How well do first-principles methods describe Os2O3F7 (P21/c)?

### Volume
| source | value | notes |
|---|---|---|
| r2SCAN+rVV10 | 12.95 Å³/atom | calculated |
| lab | 13.55 Å³/atom | 133 K, diffraction |